DFT (r2SCAN) run on scheelite SrWO4 (I41/a) finished: E_f = -2.9 eV atom⁻¹ [observed: formation enthalpy -398.3 kcal/mol (298 K)]
DFT (r2SCAN) run on Mn4Mo3P4 (Amm2, #38) finished: V/N = 14 Å3/atom
DFT (r2SCAN) run on TlOs2Mn4Te2 (I4/mmm, #139) finished: max. atomic moment = 3.55 μ_B, magnetization = 0.00 T, magnitude of the spin polarisation of the Fermi-level density of states = 0.0 %, FM stabilisation energy against the most favourable competing order = -225.2 meV per magnetic atom
r²SCAN+U+rVV10 run on MnCl (Pm-3m, #221) finished: V/N = 22 Å3/atom
DFT-LDA run on SrZnC2O6 (P-4n2, #118) finished: net magnetic moment μ = 0.0 Bohr magnetons per atom
DFT (r2SCAN) run on LiMn2O4 (I41/amd) finished: E_f = -2.1 eV atom⁻¹ [observed: LiMn2O4 (Fd-3m): formation enthalpy -1381 kJ/mol (298 K)]
DFT (r2SCAN) run on CuBa2TeO6 (I4/mmm, #139) finished: V/N = 14 Å3/atom [observed: CuBa2TeO6 (I4/m): volume 13.50 Å³/atom (diffraction)]
r²SCAN+U run on FeF3 (P6/mmm, #191) finished: V/N = 16 Å3/atom [observed: FeF3 (R-3c): volume 12.98 Å³/atom (diffraction)]
r²SCAN+rVV10 run on KBa4Sb3O (I4/mcm) finished: lattice mismatch strain on Si(001) (best symmetry-preserving match) = 13.0 %, epitaxial strain on Si(001) (best simple match) = 13.0 %
DFT (r2SCAN) run on BaSrAlO5B (P4bm, #100) finished: E_f = -3.0 eV atom⁻¹
r²SCAN+U+rVV10 run on cubic MnCsCl3 finished: computed band-gap energy = 4.6 eV
DFT (r2SCAN) run on AlBeMn2 (Fm-3m, #225) finished: mass density = 5.29 g/cm³, atomization energy per atom = 3.58 eV atom⁻¹
DFT (r2SCAN) run on B20 MnGe finished: net magnetic moment μ = 0.0 Bohr magnetons per atom [observed: saturation moment per atom 1 μB (cubic B20 (FeSi type), ceramic, high-field magnetisation)]
DFT (r2SCAN) run on FeCo2Si (Fm-3m, #225) finished: epitaxial strain on MgAl2O4(001) (best simple symmetry-preserving lattice match) = 2.1 %
DFT (r2SCAN) run on TcBa2O4 (I4/mmm, #139) finished: E_f = -2.6 eV atom⁻¹
DFT (r2SCAN) run on ThMn2Si2 (I4/mmm) finished: E_f = -0.6 eV atom⁻¹
r²SCAN+rVV10 run on MnYAsO (I4mm, #107) finished: max. atomic moment = 3.77 μ_B, magnetization = 0.00 T, magnitude of the spin polarisation of the Fermi-level density of states = 0.0 %, FM stabilisation energy against the most favourable competing order = -457 meV per magnetic atom
r²SCAN+U run on Fe3CrO6 (R32) finished: V/N = 10 Å3/atom
r²SCAN+rVV10 run on Ca9Sb2As4O2 (I4/m, #87) finished: lattice mismatch strain on Si(001) (best symmetry-preserving match) = 0.0 %, minimum coincidence cell area A_min on Si(001) (misfit ≤ 2%) = 59 Å², epitaxial strain on Si(001) (best simple match) = 0.0 %
DFT (r2SCAN) run on Zn2Lu3P3O2 (P3m1, #156) finished: lattice mismatch strain on Si(111) (best symmetry-preserving match) = 0.1 %, minimum coincidence cell area A_min on Si(111) (misfit ≤ 2%) = 13 Å², epitaxial strain on Si(111) (best simple symmetry-preserving lattice match) = 0.1 %, epitaxial strain on Si(111) (best simple match) = 0.1 %
DFT (r2SCAN) run on Fe2BaO4 (P6_322, #182) finished: net magnetic moment μ = 0.0 Bohr magnetons per atom
DFT (r2SCAN) run on BeCo4Mn2Si (P4/mmm, #123) finished: net magnetic moment μ = 1.0 Bohr magnetons per atom